* Sc5In2N7 (R-3m): PET-OMat-S (machine-learned potential) formation enthalpy -1.32 eV per atom
* SnWS4 (Imma): DFT-r2SCAN average volume per atom 22.9 Å³ per atom
* HfGeZr2O8 (P-42m): PBE0@PBE computed minimum direct band gap 6.604 eV
* Ca4Mg7Zn (Amm2), +2% biaxial strain in the (001) plane, other dimensions held: DFT-PBEsol (remark: doubtful) elastic strain energy 4.421 meV atom⁻¹
* Li8HfO6 (R-3), at 12 GPa: DFT-r2SCAN computed Eg 6.26 eV
* V6As5P (P-62m), at a pressure of 1.5 GPa: DFT-PBEsol unit cell dimension a 5.517 angstrom, unit cell dimension c 6.474 angstrom, volumetric mass density 6.920 g/cc, mean nearest-neighbor separation 2.414 angstrom, shortest center-to-vertex distance in the V coordination polyhedron 2.383 angstrom, longest center-to-vertex distance in the V coordination polyhedron 2.491 angstrom
* PtSn4 (Ccce), -2% biaxial strain in the (001) plane: MACE-MPA-0 (machine-learned potential) elastic strain energy 6.713 meV atom⁻¹, average in-plane normal stress (+ tensile, − compressive) -2.277 GPa
* 3R-WS2 (R3m): r2SCAN+rVV10 formation enthalpy -0.99 eV per atom; vs experimental value: WS2 (P63/mmc): formation enthalpy -62 kcal/mol (298 K)
* Zn2PH (P-6m2), at a pressure of 2 GPa: DFT-PBEsol density of states within about 0.2 eV of the Fermi energy 0.076 states/eV per atom
* PbSrTi2O6 (P4/mmm), at a pressure of 5 GPa: DFT-PBE average volume per atom 12.0 Å³ per atom
* Fe2Co7Ni (P3m1), +3% equibiaxial strain in (0001): SevenNet-l3i5 (machine-learned potential) average volume per atom 10.8 Å³ per atom
* CdZnAsI (R3m): PET-MAD-S 1.6+D3(BJ) (machine-learned potential) min. optical phonon freq. at Γ (imag. as negative) 42.61 cm⁻¹
* TiC (Fm-3m), keeping the VC lattice: rev-vdW-DF2 (remark: without LO-TO splitting) highest-frequency Γ mode without LO–TO splitting 641 cm⁻¹
* TiWSi4 (F222): DFT (LDA) volumetric mass density 7.123 g/cc, mean nearest-neighbor separation 2.491 angstrom, unit cell dimension a 4.630 angstrom, b-axis length 8.168 angstrom, unit cell dimension c 8.483 angstrom, average of the 10 shortest interatomic distances from the W site 2.637 angstrom
* BAlSb2 (P-4m2), -1.2% uniaxial strain along [110]: r2SCAN+D3(BJ) (remark: doubtful: so small a gap may close between the k-points) computed Eg 0.06 eV
* ordered Hf0.75Ti0.25Te2 (P2/m), -1.5% equibiaxial strain in (001): PBE+D3(BJ) average volume per atom 27.0 Å³ per atom
* TiSnSe4 (Imma): DFT-PBE density of states within about 0.4 eV of the Fermi energy 0.350 states/eV per atom
* Cd4SSe3 (P4/mmm): SCAN (remark: doubtful) density of states within about 0.2 eV of the Fermi energy 0.058 states/eV per atom
* InBNP (P-6m2): PBE+D3 bulk modulus K 65 GPa
* ordered In0.125Ga0.875Te0.375Se0.625 (P3m1), strained +3.38% in shear between [11-20] and [0001]: rev-vdW-DF2 computed minimum direct band gap 0.162 eV
* Mo2PtAg (Pmm2), uniaxial strain ε = +1% along [001]: DFT-PBE density of states within about 0.2 eV of the Fermi energy 0.627 states/eV per atom, Fermi velocity averaged over the Fermi surface 3.676 10⁵ m/s, elastic strain energy 1.301 meV atom⁻¹, σ (uniaxial, tension positive) 2.654 GPa
* magnetite (Fe3O4) (Fd-3m), +0.8% equibiaxial strain in (001): SevenNet-0 (machine-learned potential) elastic strain energy 0.539 meV atom⁻¹, average in-plane normal stress (+ tensile, − compressive) 0.959 GPa
* Ti4AlN3 (P6_3/mmc): GFN1-xTB (tight binding) average volume per atom 10.2 Å³ per atom; vs experimental value: volume 11.33 Å³/atom (diffraction)
* Ge2SnN4 (R3m): rev-vdW-DF2 (remark: doubtful) direction-averaged hole mass mh (harmonic mean) 1.169 m₀